Si3AsP2, sheet by LDA => E_form -0.1 eV atom⁻¹
Ti2Cu in I4/mmm by WC (remark: doubtful: it includes the strain energy of another functional's geometry) => E_form -0.1 eV atom⁻¹ [observed: formation enthalpy = -0.08499 eV/atom (calorimetry)]
ordered In0.75Ga0.25Te in P-1 by PET-OMat-S (machine-learned potential) => E_form -0.3 eV atom⁻¹
Ti4PdPt3Si4 in P-43m by rSCAN => E_form -0.9 eV atom⁻¹